DFT results

calcium pyrovanadate (P-1) by r²SCAN+rVV10 -> shear modulus 43 GPa, Young's modulus 108 GPa
Y2WO6 (P212121) by r²SCAN+rVV10 -> shear modulus 68 GPa, Young's modulus 176 GPa
Th4TiN5 (Immm) by PBEsol -> shear modulus 102 GPa, Young's modulus 260 GPa
MnAg5Sb2 (Pmm2) by r2SCAN -> shear modulus 13 GPa, Young's modulus 37 GPa
TiNb2Al3 (P4/mmm) by r2SCAN -> shear modulus 69 GPa, Young's modulus 179 GPa
NiO (Fm-3m) by r2SCAN -> shear modulus 101 GPa, Young's modulus 262 GPa [measured: shear modulus = 90.8 GPa (at 298 K, from the elastic constants), Young's modulus = 231.9 GPa (single crystal, 298 K)]
LaCrSi2 (Cmcm) by r2SCAN -> shear modulus 64 GPa, Young's modulus 154 GPa
MgSc7In23TcS48 (R3) by r2SCAN -> shear modulus 29 GPa, Young's modulus 79 GPa
BaTmCuS3 (Cmcm) by r2SCAN -> shear modulus 34 GPa, Young's modulus 87 GPa
HfAl4C4 (P6_3mc) by r2SCAN -> shear modulus 142 GPa, Young's modulus 340 GPa
ordered W0.5Mo0.5O3 (Pmn2_1) by r²SCAN+U+rVV10 -> shear modulus 56 GPa, Young's modulus 132 GPa
Dy3YN4 (P6_3/mmc) by r2SCAN -> shear modulus 55 GPa, Young's modulus 147 GPa
LiHg2Cd8MoS12 (P1) by r²SCAN+rVV10 -> shear modulus 13 GPa, Young's modulus 37 GPa
Ta5S2 (I4/mmm) by r²SCAN+rVV10 -> shear modulus 64 GPa, Young's modulus 161 GPa
RbK2VSe3S (Pnma) by r²SCAN+rVV10 -> shear modulus 12 GPa, Young's modulus 29 GPa
Cu5Mg9BeAl5Te20 (I-4) by r²SCAN+rVV10 -> shear modulus 19 GPa, Young's modulus 51 GPa